{"formula": "NbGeSb", "sg": "P4/nmm", "xc": "LDA", "magnetic moment per atom [μ_B/atom]": 0.00}
{"formula": "BaSnO₃ (barium stannate)", "sg": "R3̄", "xc": "r2SCAN", "ε_elec from r2SCAN": 3.75, "experiment": "BaSnO3 (cubic perovskite, Pm-3m): electronic permittivity = 4.3 (single crystal, 300 K, spectroscopic ellipsometry)"}
{"formula": "CuAgAu2", "sg": "P4/mmm", "case": "(103) surface", "xc": "LDA", "specific surface energy [J/m²]": 1.36}
{"formula": "SrNiTeO6", "sg": "P312", "xc": "r2SCAN+U", "Li insertion capacity [mAh/g]": 71}
{"formula": "NiO", "sg": "Fm-3m", "case": "(100) surface, sites: 2", "xc": "the study of adsorption in the RPA (on RPBE's orbitals and structures)", "ΔE_RPA(top − best non-top site) for OH [eV]": -0.04}
{"formula": "In₆WO₁₂", "sg": "R3̄", "xc": "r2SCAN+rVV10", "ρ [g/cm^3]": 7.62, "energy above the convex hull of competing phases [meV/atom]": 3, "E_coh per atom [eV/atom]": 5.08}
{"formula": "Ti₂GeSi₃", "sg": "C222₁", "case": "B interstitial (Bᵢ)", "xc": "r2SCAN", "binding energy of an extra boron atom to the host lattice [eV]": -0.96, "volume occupied by a single inserted B atom [Å^3]": 5.2, "total magnetic moment of the cell with one extra B atom relative to the pristine cell [Bohr magnetons]": 0.00}
{"formula": "orthorhombic Ca₃AsN", "xc": "HSE06", "calculated direct gap Eg^dir [eV]": 1.68}
{"formula": "Y8Sc23VO48", "sg": "P2", "xc": "r2SCAN", "formation energy from the elements [eV/atom]": -3.79}
{"formula": "HfTi₃", "sg": "P6/mmm", "xc": "r2SCAN+rVV10", "shear modulus of elasticity [GPa]": 65, "E [GPa]": 161}
{"formula": "Ba4Nb4O11", "sg": "P4/mmm", "xc": "r2SCAN", "mean atomic volume [Å^3/atom]": 14.5}
{"formula": "C₃S₈", "sg": "P1̄", "xc": "r2SCAN+rVV10", "mean atomic volume [Å^3/atom]": 20.3, "experiment": "volume = 20.98 Å³/atom (diffraction)"}